Within HSE, tetragonal KBa$_5$Po(BO$_3$)$_3$ in I4/mcm is found to have a computed energy gap of 1.9 eV.
Ag3Mg4In2AlS10 in C2 was studied in r²SCAN, where its net magnetic moment μ equals 0.0 μB/atom.
Within HSE, tetragonal HgCd$_2$ZnSe$_4$ in I$\bar{4}$2m is found to have a net magnetic moment μ of 0.0 μB/atom.
orthorhombic Bi$_2$In$_3$O$_4$F$_7$ in Aem2 was studied in r2SCAN+rVV10, where its net magnetic moment μ equals 0.0 μB/atom.
Be4TeSe3 in Pmn21 was studied in r2SCAN+rVV10, where its V/N equals 18 Å³ per atom.
the orthorhombic RbCuTiO$_3$ (0 1 0) surface in Cmcm was studied in HSE06, as a correction to r2SCAN+rVV10, where its ionization energy I from DFT-HSE06 equals 3.06 eV and its hybrid-functional (HSE06) electron affinity at the most stable facet equals 0.26 eV.
Within RPBE, the (010) surface of La2Ni2Se in Cmmm is found to have an E$_{ads}$(N) from RPBE of -0.74 eV.
The (10-14) surface of MgTaAs2 in P63/mmc was studied in r²SCAN, where its electron work function equals 4.5 eV.
Within HSE, monoclinic Cd$_4$GeS$_6$ in Cc is found to have a computed minimum direct band gap of 2.45 eV, a computed band-gap energy (incl. SOC) of 2.44 eV, a mass density of 4.47 g/cm³ and an energy relative to competing phases of 13 meV atom⁻¹. In the lab, it shows a band gap of 2.49 eV (single crystal, direct, photocurrent quantum yield spectra) and a density of 4.67 g/cm³ (monoclinic, calculated from X-ray cell).
orthorhombic CsHTe in Pnna was studied in HSE, where its net magnetic moment μ equals 0.0 μB/atom.
triclinic Cr$_2$HfO$_8$ in P$\bar{1}$ was studied in r2SCAN+rVV10, where its modulus of elasticity in shear equals 17 GPa and its tensile modulus equals 44 GPa.
Within HSE06+D3, monoclinic SiSe$_2$ in P2$_1$/c is found to have an enthalpy of formation of -0.5 eV atom⁻¹. In the lab, SiSe2 (Ibam) shows a formation enthalpy of -180 kJ/mol (298 K, thermochemical tables).
rhombohedral Ni$_{10}$Ge$_3$O$_{16}$ in R$\bar{3}$m was studied in r2SCAN+U (remark: the magnetic order is undecided), where its largest site-resolved magnetic moment equals 1.71 μ_B, its saturation magnetisation μ_0M_s equals 0.33 T and its FM stabilisation energy against the most favourable competing order equals -59.3 meV per magnetic atom.
Within LDA against the same mixture relaxed again, Hf4Pd7Zn4 in P-43m (compare: mixture) is found to have a LDA energy relative to the mixture of competing phases of 98 meV atom⁻¹.
Within r2SCAN+U ΔSCF, scaled to measurement, monoclinic Ca$_{11}$Al$_{14}$O$_{32}$ in C2 is found to have an estimated energy of the first Ce³⁺ 4f–5d absorption band of 3.11 eV.
hexagonal Tl$_2$Zr$_4$Te$_5$ in P6$_3$/mmc (non-spin-polarized) was studied in r2SCAN+rVV10, where its mass density equals 8.04 g/cm³, its energy of cohesion equals 4.59 eV atom⁻¹ and its total DOS at the Fermi energy equals 0.43 per eV per atom.
Within r²SCAN, a neutral Zn vacancy in ZnS2 in Pa-3 is found to have a M$_{tot}$(with vacancy) − M$_{tot}$(pristine) of 0.00 μ_B.
monoclinic Li$_5$CuO$_4$ in C2/m was studied in r²SCAN, where its V/N equals 9 Å³ per atom.
Within r²SCAN, tetragonal Rh$_4$Pd$_2$Be$_5$ in I4/mmm is found to have a net magnetic moment μ of 0.0 μB/atom.
the W$_2$Co$_3$Si Laves phase (10$\bar{1}$2) surface (non-spin-polarized) was studied in GGA-PBEsol, where its surface energy equals 3.4 J/m^2.
Within r2SCAN+rVV10, tetragonal LiCuAl$_2$Se$_4$ in I$\bar{4}$ is found to have an enthalpy of formation of -1.0 eV atom⁻¹.
The (102) surface of RuAsP in P212121 was studied in r²SCAN (remark: on (102), nearest to P and Ru), where its r2SCAN energy of H$_2$ fragments coadsorbed on neighboring sites equals -0.38 eV.
tetragonal Sm$_5$NiBi$_2$ in I4/mcm was studied in r²SCAN, where its mass density equals 8.73 g/cm³, its energy relative to competing phases equals 71 meV atom⁻¹ and its total DOS at the Fermi energy equals 0.69 per eV per atom.
Within HSE, NaTaO3 in R-3 is found to have a computed energy gap of 6.3 eV. Experiment gives NaTaO3 (orthorhombic, Pnma) a band gap of 4.1 eV (direct).